DFT results

According to LDA, InAl4P5 (R3m) has a mean atomic volume of 21.0 A^3/atom.

At the r²SCAN+SOC level, RuRh (#59) shows a density of states within about 0.2 eV of the Fermi energy of 1.010 states/eV per atom and an average Fermi velocity of 4.977 10⁵ m/s.

At the PET-OMat-S (machine-learned potential) level, Ba2CaSnTe4 (#10) shows a Voigt–Reuss–Hill shear modulus of 18.52 GPa, a VRH-averaged elastic modulus E of 46.68 GPa, an isotropic Poisson ratio (VRH) of 0.260, a polycrystalline longitudinal sound velocity of 3.356 km/s, a vt (polycrystal) of 1.910 km/s and a Debye characteristic temperature from elastic data of 187.1 K.

According to GGA-PBEsol, HfSn2C3 (#156) has a theoretical VBM–CBM gap of 1.21 eV.

According to GGA-PBEsol, Al4Si4AsP3 (#8) has a hole effective mass (harmonic mean over directions) of 0.274 m₀, a Voigt–Reuss–Hill shear modulus of 48.43 GPa, a VRH-averaged elastic modulus E of 122.1 GPa, a highest zone-center phonon frequency of the computed cell of 486.0 cm-1, a formation energy referenced to the P3m1 phases of AlSiP and AlSiAs of 0.207 meV/atom and an isotropic Poisson ratio (VRH) of 0.260.

At the GGA-PBEsol level, Al7P3As2Sb2 (R3m) shows a bulk modulus of 70 GPa.

At the PET-OMAD-S (machine-learned potential) level, CsKCd2As2 (#12) shows a highest zone-center phonon frequency of the computed cell of 198.4 cm-1.

According to LDA, VRuPdAu (#47) (remark: doubtful: it includes the strain energy of another functional's geometry) has a formation energy of 0.00 eV/atom.

According to r²SCAN+D3(BJ)-ATM, Lu3ScZn2In2 (#107) has a formation energy of -0.47 eV/atom.

According to GGA-PBEsol, Sr2Ag2PAs (#187) (P = 2 GPa) (remark: doubtful: the gap is so narrow that the bands may be crossed or inverted) has a theoretical VBM–CBM gap of 0.04 eV.

At the r²SCAN+D3(BJ) level, CsAlSbH (#160) (remark: doubtful: it includes the strain energy of another functional's geometry) shows a formation energy of -0.46 eV/atom.

Measurements on LuTaO4 (P2/c) find a volume of 11.92 Å³/atom (diffraction). According to r²SCAN, LuTaO4 (I-4m2) has a mean atomic volume of 14.2 A^3/atom.